Calculated properties

r²SCAN+D3(BJ) gives C2H6N4Se2 (space group P21/c) an a-axis lattice constant of 6.239 Å, a b-axis lattice constant of 4.731 Å, a lattice constant c of 11.89 Å, a ρ of 2.568 g/cm^3, a mean distance to the closest neighbouring atom of 1.184 Å and a conventional unit cell angle β of 115.9 degrees.
HSE06+D3 predicts that C8H6Se2 (space group P21/c) (at 3 GPa) has an a-axis lattice constant of 9.144 Å, a b-axis lattice constant of 5.405 Å, a lattice constant c of 7.408 Å, a ρ of 2.562 g/cm^3, a mean distance to the closest neighbouring atom of 1.211 Å and a smallest first-neighbour distance of selenium of 1.843 Å.
DFT (PBEsol) predicts that Ba2BiTaO6 (space group Pmm2) (under uniaxial strain of -1% in the [010] direction) has an a-axis lattice constant of 4.042 Å, a b-axis lattice constant of 7.881 Å, a lattice constant c of 5.445 Å, a ρ of 7.280 g/cm^3, a mean distance to the closest neighbouring atom of 2.125 Å and a smallest first-neighbour distance of bismuth of 2.210 Å.
DFT (PBEsol) predicts that Ti2VTe4 (space group P-1) has an a-axis lattice constant of 3.700 Å, a b-axis lattice constant of 6.802 Å, a lattice constant c of 7.323 Å, a ρ of 6.884 g/cm^3 and a mean distance to the closest neighbouring atom of 2.700 Å.
DFT (r2SCAN) predicts that PdCu2 (space group C2/m) (under an applied pressure of 16 GPa) has an a-axis lattice constant of 9.029 Å, a b-axis lattice constant of 2.673 Å, a lattice constant c of 6.184 Å, a ρ of 11.04 g/cm^3, a mean distance to the closest neighbouring atom of 2.444 Å and an average Pd-site bond length (12 nearest neighbors) of 2.613 Å.
DFT (r2SCAN) predicts that Si4CSn3 (space group Pmm2) (ε_biax = -2% in the (001) plane) has an a-axis lattice constant of 3.854 Å, a b-axis lattice constant of 7.830 Å, a lattice constant c of 5.680 Å, a ρ of 4.655 g/cm^3, a mean distance to the closest neighbouring atom of 2.243 Å and a smallest first-neighbour distance of silicon of 1.917 Å.
DFT (r2SCAN) predicts that RbAlSe2O8 (space group P-3m1) has an a-axis lattice constant of 5.262 Å, a lattice constant c of 7.945 Å, a ρ of 3.473 g/cm^3, a mean distance to the closest neighbouring atom of 1.777 Å, a smallest first-neighbour distance of oxygen of 1.618 Å and a longest O bond length in the first coordination shell of 1.643 Å.
DFT (r2SCAN) predicts that WRu8 (space group I4/mmm) has an a-axis lattice constant of 8.089 Å, a lattice constant c of 3.800 Å, a ρ of 13.25 g/cm^3 and a mean distance to the closest neighbouring atom of 2.672 Å.
DFT (PBEsol) gives MnFe11Pt2Pd2 (space group Amm2) an a-axis lattice constant of 3.810 Å, a b-axis lattice constant of 14.91 Å, a lattice constant c of 7.030 Å, a ρ of 10.58 g/cm^3, a mean distance to the closest neighbouring atom of 2.534 Å and a smallest first-neighbour distance of palladium of 2.555 Å.
DFT (r2SCAN) predicts that NaRhF6 (space group R-3) (ε_biax = +0.5% in the (0001) plane) (remark: doubtful: the cell may not be fully relaxed) has an a-axis lattice constant of 5.112 Å and a ρ of 3.616 g/cm^3. As measured, unstrained NaRhF6 (R-3) has a = 5.24, c = 14.62 Å (powder XRD).
DFT (r2SCAN) gives TaP (space group I41md) an a-axis lattice constant of 3.321 Å, a lattice constant c of 11.42 Å, a ρ of 11.18 g/cm^3, a mean distance to the closest neighbouring atom of 2.526 Å, a smallest first-neighbour distance of phosphorus of 2.526 Å and a longest P bond length in the first coordination shell of 2.534 Å. When TaP (I41md) is measured, a = 3.32, c = 11.34 Å (body-centred tetragonal, non-centrosymmetric, single crystal, 300 K, x-ray diffraction) and the density is 11.1 g/cm³ (given as specific gravity).
DFT (r2SCAN) predicts that Zr2N2O (space group C2/m) has an a-axis lattice constant of 13.69 Å, a b-axis lattice constant of 3.298 Å, a lattice constant c of 8.237 Å, a ρ of 6.170 g/cm^3, a mean distance to the closest neighbouring atom of 2.142 Å and a conventional unit cell angle β of 100.4 degrees.
DFT (r2SCAN) gives TaNb6WC4 (space group P3m1) an a-axis lattice constant of 3.122 Å, a lattice constant c of 19.70 Å, a ρ of 9.691 g/cm^3, a mean distance to the closest neighbouring atom of 2.182 Å, a smallest first-neighbour distance of tungsten of 2.135 Å and a longest W bond length in the first coordination shell of 2.135 Å.
DFT (r2SCAN) predicts that Ti5VSn2O2 (space group Amm2) (under an applied pressure of 6 GPa) has an a-axis lattice constant of 8.149 Å, a b-axis lattice constant of 3.094 Å, a lattice constant c of 11.23 Å, a ρ of 6.567 g/cm^3, a mean distance to the closest neighbouring atom of 2.203 Å and a smallest first-neighbour distance of oxygen of 2.052 Å.
hybrid DFT (HSE06) predicts that bismuth tungsten oxide (Bi2WO6) (space group Aea2) (ε_biax = -1% in the (100) plane) has an a-axis lattice constant of 5.514 Å, a b-axis lattice constant of 16.52 Å, a lattice constant c of 5.488 Å, a ρ of 9.269 g/cm^3, a mean distance to the closest neighbouring atom of 1.966 Å and a smallest first-neighbour distance of oxygen of 1.783 Å. As measured, Bi2WO6 (Aea2) has a = 5.461 Å (nanostructure, powder XRD, on the paper's own axes). As measured, unstrained Bi2WO6 (Pca21) has a density of 9.5 g/cm³.
hybrid DFT (HSE06) predicts that Cd3Zn3S2Se4 (space group P3m1) has an a-axis lattice constant of 4.112 Å, a lattice constant c of 20.38 Å, a ρ of 5.081 g/cm^3 and a mean distance to the closest neighbouring atom of 2.481 Å.
hybrid DFT (HSE06) predicts that Mg3Cd2HgSe6 (space group P3m1) has an a-axis lattice constant of 4.293 Å, a lattice constant c of 20.86 Å, a ρ of 4.848 g/cm^3, a mean distance to the closest neighbouring atom of 2.606 Å, a smallest first-neighbour distance of cadmium of 2.645 Å and a longest Cd bond length in the first coordination shell of 2.666 Å.
DFT (r2SCAN) gives TiCr5In2 (space group P-4m2) an a-axis lattice constant of 4.947 Å, a lattice constant c of 4.674 Å and an average In-site bond length (12 nearest neighbors) of 2.721 Å.
DFT (r2SCAN) predicts that Sr6AsP2At3 (space group C2/m) (+2% uniaxial strain along [100]) has an a-axis lattice constant of 8.106 Å, a b-axis lattice constant of 13.71 Å, a lattice constant c of 16.18 Å, a ρ of 4.845 g/cm^3, a mean distance to the closest neighbouring atom of 3.194 Å and a smallest first-neighbour distance of phosphorus of 3.038 Å.
DFT (r2SCAN) predicts that Ga3AlBN5 (space group R3m) has an a-axis lattice constant of 3.063 Å, a lattice constant c of 37.49 Å, a ρ of 5.184 g/cm^3 and a mean distance to the closest neighbouring atom of 1.809 Å.
DFT (r2SCAN) gives ordered Sr0.5Ca0.5PdAl2Si (space group C2) (ε_biax = +1.2% in the (100) plane) an a-axis lattice constant of 5.845 Å, a b-axis lattice constant of 11.13 Å, a lattice constant c of 5.947 Å, a ρ of 4.338 g/cm^3, a mean distance to the closest neighbouring atom of 2.654 Å and a smallest first-neighbour distance of calcium of 3.156 Å.
HSE06+D3 predicts that carbon dioxide (CO2) (space group Pnma) (relaxed from Pna2_1) (remark: doubtful: two programs disagree under rVV10) has an a-axis lattice constant of 9.155 Å.
DFT (r2SCAN) gives Ag6ZnGa (space group P4/mmm) (remark: doubtful: the k-mesh, or the interpolation on it, may be too coarse) an a-axis lattice constant of 4.105 Å and a lattice constant c of 7.924 Å.
DFT (r2SCAN) predicts that MgTlO6Br (space group P312) has an a-axis lattice constant of 5.071 Å, a lattice constant c of 4.668 Å, a ρ of 6.463 g/cm^3 and a mean distance to the closest neighbouring atom of 1.879 Å.